Simulation summary

| Formula | Symmetry | System | Theory | Remark | Result | observed |
|---|---|---|---|---|---|---|
| Al4P2AsSb | Pmm2 | at 1.5 GPa | PET-OMAD-S+D3(BJ) (machine-learned potential) | - | mean lattice thermal conductivity at 300 K 24.67 W/(m K); mean lattice thermal conductivity at 300 K with a single isotope of each element 24.93 W/(m K) | - |
| CdSb-type zinc monoarsenide | - | at 4 GPa | PET-OMat-S (machine-learned potential) | - | mean lattice thermal conductivity at 300 K 3.203 W/(m K); mean lattice thermal conductivity at 300 K with a single isotope of each element 3.220 W/(m K) | ZnAs (Pbca) at ambient pressure: thermal conductivity = 2 W/(m K) (295 K, total conductivity measured at 2-400 K) |
| Mg5ZnO6 | P-6m2 | - | PET-OMAD-S (machine-learned potential) | - | mean lattice thermal conductivity at 300 K 27.77 W/(m K); lattice thermal conductivity across the c axis at 300 K 25.48 W/(m K); lattice thermal conductivity along the c axis at 300 K 32.37 W/(m K); mean lattice thermal conductivity at 300 K with a single isotope of each element 28.88 W/(m K) | - |
| Mg3CdO4 | Imm2 | - | GGA-PBEsol | doubtful: two programs disagree under PBEsol | mean lattice thermal conductivity at 300 K 10.29 W/(m K); mean lattice thermal conductivity at 300 K with a single isotope of each element 10.51 W/(m K) | - |